r2SCAN gives MoNi2Cu (C2/m) a V/N of 11.9 Å³/atom.
r2SCAN predicts that low-temperature orthorhombic La2CuO4 has a V/N of 13.6 Å³/atom. In experiments on La2CuO4 (Cmce), the volume is 13.58 Å³/atom (diffraction).
r2SCAN gives Sc5MgSi (C2/m) a V/N of 22.8 Å³/atom.
r2SCAN gives KAlBi (I41/amd) a V/N of 40.2 Å³/atom.